With DFT-r2SCAN, we obtain for Ni3Cu in Pmmn a volume per atom of 10.7 Å3/atom.

With DFT-r2SCAN, we obtain for NbRhPdAu in I-4m2 a volume per atom of 15.6 Å3/atom.

With DFT-r2SCAN, we obtain for monoclinic AgNa2S4U in P2/m, monoclinic a volume per atom of 21.8 Å3/atom.

With DFT-r2SCAN, we obtain for ScRh4Sn3 in I4/mmm a volume per atom of 16.6 Å3/atom.

With DFT-r2SCAN, we obtain for monoclinic Ga3Hf2Ir in Cm, monoclinic a volume per atom of 17.0 Å3/atom.

With r2SCAN+rVV10, we obtain for CeSb in Fm-3m a volume per atom of 33.6 Å3/atom.

With r2SCAN+rVV10, we obtain for monoclinic AgCl6SbTl2 in P21/c, monoclinic a volume per atom of 27.6 Å3/atom.

Calculations on tetragonal InPS4 in I-4, tetragonal with DFT-r2SCAN yield a volume per atom of 25.0 Å3/atom. In the lab, it shows a volume of 23.87 Å³/atom (diffraction).

Calculations on monoclinic HO6Ti2V in P21/c, monoclinic with r2SCAN+U yield a volume per atom of 9.8 Å3/atom.

With DFT-r2SCAN, we obtain for tetragonal CaGa2Ir2 in I4/mmm, tetragonal a volume per atom of 18.1 Å3/atom.

With DFT-r2SCAN, we obtain for monoclinic Cs4IrO4 in C2/m, monoclinic a volume per atom of 24.8 Å3/atom.

With DFT-r2SCAN, we obtain for K2NaPbF8 in P2/m a volume per atom of 16.1 Å3/atom.